PBE+D3 run on CdBr₂, 2D sheet finished: electron affinity = 3.94 eV
r2SCAN+rVV10 run on hexagonal NbLiNCl (P-6m2) (remark: doubtful: it includes the strain energy of another functional's geometry) finished: energy of formation = -1.03 eV/atom
r2SCAN run on NaTaO3 (Amm2) finished: mean electron mass = 0.44 m_e
LDA run on Cr2Se2Te, sheet, two layers, parallel, Te over a deeper Se finished: net moment = 1.19 μB/atom
HSE06@PBE run on WSeTe, 2D sheet, two layers, parallel, Te over a hollow (remark: doubtful) finished: electron affinity = 4.03 eV
PBE run on monoclinic SnInCuAg₅ (Pm), 2 + 2 superlattice finished: density of states within about 0.4 eV of the Fermi level = 0.285 states/eV per atom
PET-MAD-S 1.6 (machine-learned potential) run on hexagonal ordered Hf₀.₅Zr₀.₅MoN₂ (P-6m2), 1 + 1 superlattice finished: energy of formation = -1.05 eV/atom
MEAM (force field) run on MnFeNi (I4mm) (remark: not the ground state) finished: volume = 11.8 Å³/atom
optB86b-vdW run on GaSb finished: volume = 29.3 Å³/atom
LDA run on BiScSe₂Te, 2D sheet finished: theoretical smallest direct gap = 0.678 eV
rigid-ion Morse (force field) run on monoclinic ordered Ba₀.₅Sr₀.₅Zr₀.₅Ti₀.₅O₃ (Pm), 1 + 1 superlattice (remark: doubtful) finished: shear modulus (Hill average) = 100.2 GPa, Young's modulus (Hill average) = 252.0 GPa, highest zone-centre vibration of the computed cell = 920.5 cm⁻¹, Poisson's ratio (Hill average) = 0.257, longitudinal speed of sound in a polycrystal = 7.381 km/s, transverse speed of sound in a polycrystal = 4.221 km/s
SevenNet-0 (machine-learned potential) run on RhGe (Pnma) finished: energy of formation = -0.58 eV/atom; vs experimental value: formation enthalpy -110 kJ/mol (by direct synthesis calorimetry)